mixed-valence perovskite CsAuBr3 / PBE / volume: 37.2 Å3/atom
ScRh3 (Pm-3m) / HSE06 / volume: 14.7 Å3/atom; vs experimental value: volume = 14.81 Å³/atom (diffraction)